Calculated properties

MACE-MPA-0 (machine-learned potential) predicts that MoPd2 [R-3m] has an average volume per atom of 15.2 Å³ per atom.
HSE gives CsMgNaO2 [C2/c] an average volume per atom of 16.9 Å³ per atom.
Measurements on BFe (Pnma) find a volume of 8.23 Å³/atom (300 K, diffraction). GGA-PBEsol gives BFe [Pnma] an average volume per atom of 7.7 Å³ per atom.
r²SCAN predicts that Co3Ga4Mn [P4/mmm] (remark: doubtful) has an average volume per atom of 12.2 Å³ per atom.
GGA-PBEsol gives CaO6SnTe [P312] an average volume per atom of 13.5 Å³ per atom.
GGA-PBEsol predicts that Mn3MoTi2 [P4/mmm] has an average volume per atom of 12.7 Å³ per atom.
r²SCAN predicts that Pb2S2SeSn [P-3m1] has an average volume per atom of 26.8 Å³ per atom.
rev-vdW-DF2 gives Cu2TeCl6 [R-3] an average volume per atom of 23.9 Å³ per atom.
PET-OMat-S (machine-learned potential) predicts that NbTaVW [F-43m] has an average volume per atom of 16.6 Å³ per atom.
BEEF-vdW gives InSc2Zr [I4/mmm] an average volume per atom of 22.9 Å³ per atom.
r²SCAN gives Co4FeNi3 [Pm] an average volume per atom of 10.8 Å³ per atom.
GGA-PBEsol predicts that AgRu [R-3m] has an average volume per atom of 14.8 Å³ per atom.
GGA-PBEsol predicts that AsHf2P5Y4 [C2/m] has an average volume per atom of 20.4 Å³ per atom.
PBEsol+D3 gives As3BiLi4Mg4 [P-43m] an average volume per atom of 20.4 Å³ per atom.
HSE gives BaPd2Zn2 [Fmmm] an average volume per atom of 21.5 Å³ per atom.
rVV10 predicts that Nb2NiS6 [C2/m] has an average volume per atom of 19.5 Å³ per atom.
r²SCAN predicts that Ni6PtZn2 [C2/m] has an average volume per atom of 11.6 Å³ per atom.
GGA-PBEsol predicts that Co2MoRu10Ta3 [I4/mmm] has an average volume per atom of 13.8 Å³ per atom.
GGA-PBEsol predicts that Cu2GeS2Se2Zn [P1] has an average volume per atom of 19.7 Å³ per atom.
PET-OMAD-S (machine-learned potential) gives IrLuSn [P-62m] an average volume per atom of 19.8 Å³ per atom.
MACE-MPA-0 (machine-learned potential) predicts that Hf4Ni9Ti5 [P31m] has an average volume per atom of 14.8 Å³ per atom.
GGA-PBEsol gives CsNbSe2Te2Tl2 [Fmm2] an average volume per atom of 34.7 Å³ per atom.
HSE12s predicts that Cu4Ge2S5Se [P1] has an average volume per atom of 19.3 Å³ per atom.
optB88-vdW gives Ge4NiPdPt6 [Pm] an average volume per atom of 15.9 Å³ per atom.
GGA-PBEsol gives IrNi2Pt8RuSi8 [Pm] an average volume per atom of 14.1 Å³ per atom.
OFR2 predicts that AlHf2Ru4Ti [Pmmm] has an average volume per atom of 15.2 Å³ per atom.
r²SCAN+D4 gives LaLuO2 [R-3m] an average volume per atom of 14.9 Å³ per atom.
LAK gives COTi2 [P4/mmm] an average volume per atom of 10.2 Å³ per atom.
GGA-PBEsol predicts that O6Ta2Ti [P4_2/mnm] (remark: doubtful) has an average volume per atom of 11.3 Å³ per atom.
DFT-LDA gives Te6W2Zr [P-31m] an average volume per atom of 24.9 Å³ per atom.
r²SCAN gives Ba3Si6Sr [Amm2] an average volume per atom of 26.8 Å³ per atom.
GGA-PBEsol predicts that Au4Cd4In3Sn [P-43m] has an average volume per atom of 22.7 Å³ per atom.